Calculated properties

Formula	Space group	Case	measured	Theory	Calculated bandgap energy [eV]
magnesium zinc oxide (MgZn2O3)	P3m1, no. 156	+2.25% biaxial strain in the (0001) plane, other dimensions held	MgZn2O3 (alloy, P63mc): band gap 3.99 eV (film, optical transmission)	PBE0@PBE	3.5
rock-salt cerium mononitride	-	-	band gap 0 eV (a metal, no gap)	LDA	0.0
LiCo3O6	C2/m	+2% biaxial strain in the (001) plane	-	r2SCAN	0.0
Ti2SbAsTe5	P3m1, no. 156	-	-	PBE	0.0